First-principles data

HZO (Cmmm, #65) was studied in rev-vdW-DF2, where its energy relative to the Pc structure equals 49.42 meV/atom. Within DFT-PBE, Sc2Cd2CP2 (P-6m2, #187) is found to have a lattice constant a of 3.872 Å, a lattice constant c of 10.52 Å, a density of 4.728 g/cm³ and a mean distance to the nearest neighbour of 2.425 Å. Within DFT-PBE, GaAlN2 (Cm, #8) ((010) biaxial strain, ε = +1%) is found to have a volume of 11 Å³/atom. titanium nitride (uniaxially strained by +0.75% along [110]) was studied in DFT-PBEsol, where its volume equals 9 Å³/atom. In experiments on unstrained TiN (Fm-3m), the volume is 9.49 Å³/atom (diffraction). Within revPBE, WMo3N4 (P-3m1, #164) (uniaxially strained by -1.5% along [0001]) is found to have a density of states within about 0.2 eV of the Fermi level of 0.369 states/eV per atom. HfZr3Ti2N6 (Amm2, #38) ((001) biaxial strain, ε = +1.5%) was studied in DFT-r2SCAN, where its longest distance from N to its first shell of neighbours equals 2.351 Å and its strain normal to the (001) plane equals -0.704 %. Zr3Cd (Pm-3m, #221) was studied in PBEsol+SOC, where its density of states within about 0.2 eV of the Fermi level equals 0.969 states/eV per atom and its mean Fermi velocity equals 2.717 10⁵ m/s. Within PBE+D3, Na3SbSeS3 (R3m) (-1.5% biaxial strain in the (0001) plane) (remark: doubtful) is found to have a mean electron effective mass of 0.81 m_e. Within PBE+D3(BJ), B4N3P (P-6m2, #187) (remark: without LO-TO splitting) is found to have a highest zone-center phonon frequency of 1659 cm-1. Within rev-vdW-DF2, CaInNH2 (P-6m2, #187) (at 2 GPa) is found to have a computed band gap of 0.5 eV. HgZn4Se4Te (Imm2, #44) ((001) biaxial strain, ε = +2.4%) was studied in PBE+D3, where its mean electron effective mass equals 0.04 m_e. Within DFT-r2SCAN, NaCrSe2 (R-3m, #166) ((0001) biaxial strain, ε = +2%) is found to have a lattice constant a of 3.833 Å, a lattice constant c of 19.95 Å, a density of 4.570 g/cm³, a mean distance to the nearest neighbour of 2.684 Å, a shortest distance from Se to its first shell of neighbours of 2.589 Å and a longest distance from Se to its first shell of neighbours of 2.589 Å. Experimentally, unstrained NaCrSe2 (F5_1, R-3m) has a = 3.732, c = 20.396 Å. Within DFT-PBE, aluminum tantalate (P-4m2, #115) (at 16 GPa) (remark: doubtful) is found to have a mean electron effective mass of 0.84 m_e. IrPdNi2Ge4 (Pm, #6) was studied in SevenNet-0 (machine-learned potential), where its lowest optical phonon at the zone centre (negative if imaginary) equals 59.71 cm⁻¹. Within PET-OMat-S (machine-learned potential), InGa3N4 (P3m1, #156) is found to have a formation energy of -0.3 eV/atom. cobalt disilicide (I4/mmm, #139) was studied in DFT-PBEsol, where its density of states within about 0.2 eV of the Fermi level equals 0.348 states/eV per atom, its mean Fermi velocity equals 5.896 10⁵ m/s and its energy relative to the Cmce structure equals 336.4 meV/atom.